1. Pt2Al [P6_3/mmc, no. 194]: hybrid DFT (HSE06) volume 14.7 Å³/atom
2. Cs2UI6 [P-3m1]: PBEsol+U largest spin moment on one atom 2.120 μB
3. In5GaP5As [P3m1, no. 156]: vdW-DF-cx formation energy -0.19 eV/atom
4. NaAs3O4I2 [Amm2, no. 38], at 2 GPa: PBEsol+D3(BJ) theoretical band gap 0.39 eV
5. VPd3 [Pm-3m, no. 221]: DFT (LDA) theoretical band gap 0.00 eV
6. HfFeCu4 [F-43m, no. 216]: DFT (PBEsol) formation energy 0.00 eV/atom
7. C5H4N2O3S2 [P-1, no. 2], at 1 GPa: r²SCAN+D3(BJ) (remark: without LO-TO splitting) highest zone-center phonon 3548 cm-1
8. B4Al3Sb4As3 [Imm2]: DFT (PBEsol) theoretical band gap 0.00 eV
9. rutile tin dioxide: RPA@r²SCAN formation energy -1.93 eV/atom [lab value: formation enthalpy -138.8 kcal/mol (rutile)]
10. CO2 [Pa-3], +3% uniaxial strain along [110], other dimensions held: rev-vdW-DF2 energy relative to the unstrained cell -0.124 meV/atom, uniaxial stress, positive in tension 0.424 GPa
11. GaAl4N2P3 [I-4m2, no. 119]: hybrid DFT (HSE06) formation energy -0.73 eV/atom
12. Mo2CoPt2CuAl2 [P-4m2, no. 115]: DFT (PBEsol) formation energy -0.17 eV/atom
13. CuAl2S3I [Cm, no. 8], +3% uniaxial strain along [100]: hybrid DFT (HSE06) lattice constant a 13.12 Å, lattice constant b 3.732 Å, lattice constant c 6.714 Å, density 3.501 g/cm³, mean distance to the nearest neighbour 2.312 Å, shortest distance from I to its first shell of neighbours 2.515 Å
14. Sr2NiCuP2 [P-6m2, no. 187]: PET-OMat-S (machine-learned potential) elastic constant C44 38.42 GPa, Poisson's ratio (Hill average) 0.234, longitudinal speed of sound in a polycrystal 5.139 km/s, transverse speed of sound in a polycrystal 3.030 km/s, elastic Debye temperature 365.0 K
15. Pb2IrO4 [P4/mmm], on the lattice of Ba2IrO4: DFT (PBEsol) magnetic moment 0.00 μB/atom
16. PbZnTe2 [R3m]: rSCAN (remark: doubtful: it includes the strain energy of another functional's geometry) formation energy -0.35 eV/atom
17. TiMnPtIn [F-43m, no. 216]: hybrid DFT (HSE06) (remark: doubtful) largest spin moment on one atom 4.080 μB
18. W4GeC2As [P-6m2, no. 187]: RPA@PBEsol (remark: doubtful: it includes the strain energy of another functional's geometry) formation energy 0.16 eV/atom
19. In2CO [R-3m, no. 166], +0.8% biaxial strain in the (0001) plane: DFT (r2SCAN) theoretical band gap 0.00 eV
20. Cs2LiMnH6 [P-3m1, no. 164]: r²SCAN+rVV10 volume 15.8 Å³/atom
21. TiIn2AlO6 [R3, no. 146], +2% biaxial strain in the (0001) plane: r²SCAN+SOC magnetic moment 0.09 μB/atom
22. Sc2FeGaC [P4/mmm, no. 123]: r²SCAN+rVV10 density of states within about 0.2 eV of the Fermi level 0.585 states/eV per atom
23. Co2N [P42/mnm]: DFT (PBEsol) (remark: doubtful: two programs disagree under PBEsol) formation energy -0.09 eV/atom
24. Cr8Ir [I4/mmm, no. 139], -1.5% uniaxial strain along [001]: DFT (r2SCAN) volume 11.6 Å³/atom
25. layered perovskite strontium pyroniobate [Cmc2_1, no. 36], -3% uniaxial strain along [100], other dimensions held: hybrid DFT (HSE06) theoretical smallest direct gap 4.611 eV [lab value: unstrained Sr2Nb2O7 (layered perovskite, Cmc21): band gap 4.0 eV]
26. Cr4Mn3Ru [Pmmm, no. 47]: MS-PBEl density of states within about 0.2 eV of the Fermi level 1.327 states/eV per atom
27. manganese diboride [R-3m, no. 166]: DFT (PBEsol) density of states within about 0.2 eV of the Fermi level 0.595 states/eV per atom
28. Hf3GeO8 [Cmmm, no. 65]: DD-r²SCANH theoretical smallest direct gap 3.387 eV
29. Sr2Ca2SiGe [Imma], +3% biaxial strain in the (001) plane: MVS hole mass (harmonic mean over directions) 0.717 m_e
30. NiAs-type niobium monosulfide, -2.25% uniaxial strain along [11-20]: r²SCAN+SOC theoretical band gap 0.00 eV
31. NbMoMgC [P-3m1, no. 164], on the lattice of NbMoInC: DFT (r2SCAN) mean distance to the nearest neighbour 2.349 Å, mean distance from the Mg site to its 12 nearest neighbours 3.079 Å
32. iron monoboride [P-6m2, no. 187]: DFT (PBEsol) volume 7.9 Å³/atom [lab value: FeB (Pnma): volume 8.23 Å³/atom (300 K, diffraction)]